Calculated properties

## Ge1 O10 Sc4 Si1 (I4̄m2)
MACE-MPA-0 (machine-learned potential) results
shear modulus (Hill average): 78.35 GPa
Young's modulus (Hill average): 200.8 GPa
highest zone-centre vibration of the computed cell: 849.8 cm⁻¹
energy of mixing from Sc2SiO5 and Sc2GeO5 in the I41/amd structure: 0.049 meV/atom
Poisson's ratio (Hill average): 0.281
longitudinal speed of sound in a polycrystal: 8.597 km/s

## Mo1 Ta1 W2 (P4mm)
PET-OMat-S (machine-learned potential) results
volume: 16.5 Å³/atom

## scheelite-type SrMoO₄ (I4₁/a), Sc_Mo, 1 out of 4
PBEsol results
remark: doubtful: it relaxed to a cell whose proportions differ from the given one's by over 8%
substitution energy: 4.86 eV

## Hf3 N8 V1 Zr4 (R3̄m), neutral vanadium-on-Zr antisite defect (site 2 of 2), 32-atom simulation cell
PBEsol results
density of states within about 0.4 eV of the Fermi level: 0.363 states/eV per atom
spin polarisation near the Fermi level: 12.50 %
net spin moment of the cell: 4.945 μB
largest spin moment on one atom: 1.537 μB

## PtNi7Ge8 (Cm)
HSE06 results
density of states within about 0.4 eV of the Fermi level: 0.225 states/eV per atom

## Cl3 Mn1 Tl1 (010) surface (Pnma), slab thickness = 5.6 Å
HSE06 results
magnetic moment: 1.00 μB/atom

## As2 Be1 K2 Rb2, (112̄0)-oriented film, ~8 Å thick, indexed on the ordered crystal's axes
r²SCAN results
electron affinity: 2.16 eV

## Ag3 Al7, (110)-oriented film, thickness ≈ 12 Å, indexed as {551} in the underlying cubic cell, Sn substituted for the outermost Al
HSE06 results
theoretical band gap: 0.00 eV

## Mg1 Sc1 Y2 (110) surface (P4/mmm), slab thickness = 12.4 Å
optPBE-vdW results
density of states within about 0.2 eV of the Fermi level: 1.776 states/eV per atom

## Cu1 Rh4 (110) surface (I4/m), slab thickness = 8.4 Å
HSE06 results
theoretical band gap: 0.00 eV

## Cu1 Ga1 Zn3 (Cmcm)
PET-MAD-S 1.6 (machine-learned potential) results
shear modulus (Hill average): 42.37 GPa
Young's modulus (Hill average): 109.4 GPa
Poisson's ratio (Hill average): 0.291
longitudinal speed of sound in a polycrystal: 4.341 km/s
transverse speed of sound in a polycrystal: 2.357 km/s
elastic Debye temperature: 322.2 K

## InGa2PAs2 (P3m1), neutral Ga interstitial, 36-atom cell, from the pure elements
LDA results
remark: doubtful: it includes the strain energy of another functional's geometry
formation energy: 1.76 eV

## simple hexagonal graphite (C), ultrathin sheet, thickness of 4 layers
r2SCAN+rVV10 results
mean distance to the nearest neighbour: 1.419 Å
height between the outermost atoms: 10.70 Å
mean spacing of the layers: 3.568 Å

## C6 Cr1 Nb4 Zr1 (P2/m), neutral V_Nb (site 2 of 2), 24-atom simulation cell
r²SCAN results
remark: not the ground state
density of states within about 0.4 eV of the Fermi level: 0.293 states/eV per atom
spin polarisation near the Fermi level: 20.91 %
net spin moment of the cell: 3.812 μB
largest spin moment on one atom: 2.178 μB

## tetragonal SrTiO₃, Se_O (4-fold site), 1 out of 24
HSE06 results
theoretical widest gap near the Fermi level: 2.856 eV
theoretical gap between filled and empty levels: 2.856 eV
observed: SrTiO3 (perovskite, I4/mcm): band gap = 3.25 eV (single crystal, 8 K, time-gated photoluminescence)

## O3 Ti1 V1 (R3c), neutral Vac_Ti, 40-atom simulation cell
CAM-B3LYP results
theoretical widest gap near the Fermi level: 3.617 eV
theoretical gap between filled and empty levels: 3.617 eV
net spin moment of the cell: 2 μB
largest spin moment on one atom: 2.388 μB

## Cu1 Nb2 Si2 (100) surface (Immm), slab thickness = 7.3 Å
r²SCAN results
density of states within about 0.2 eV of the Fermi level: 0.672 states/eV per atom

## Al3 C4 Si2 Ti3 (P3̄m1)
WC results
density of states within about 0.4 eV of the Fermi level: 0.282 states/eV per atom

## MnCu2Ge (Cmcm)
PBEsol+DMFT results
largest lasting moment of a d shell in the paramagnet: 3.109 μB
largest instantaneous moment of a d shell: 3.338 μB

## Ca3Mn2O7 (Cmc21), Re substituting for Mn, 1 in 8
HSE06 results
remark: not the ground state
theoretical widest gap near the Fermi level: 0.455 eV
theoretical gap between filled and empty levels: 0.000 eV
net spin moment of the cell: 24 μB
largest spin moment on one atom: 3.334 μB
observed: undoped Ca3Mn2O7 (Cmc21): band gap = 1.29 eV (polycrystal, 295 K, diffuse reflectance)

## Ti2NbIn (Fm-3m), (110) surface, 4.6 Å film
PBEsol results
work function: 4.42 eV

## Al1 Cu2 In1 S2 Se2 (C2)
RS-DDH results
theoretical widest gap near the Fermi level: 1.667 eV
theoretical gap between filled and empty levels: 1.667 eV

## S3 Sc2 (R3̄), neutral Scᵢ, 30-atom simulation cell
OFR2 results
remark: doubtful
net spin moment of the cell: 0.125 μB
largest spin moment on one atom: 0.039 μB

## Ir3 O8 Ru1 (R3̄), neutral Ru_Ir, 24-atom simulation cell
PBEsol+DMFT results
largest lasting moment of a d shell in the paramagnet: 0.432 μB
largest instantaneous moment of a d shell: 1.561 μB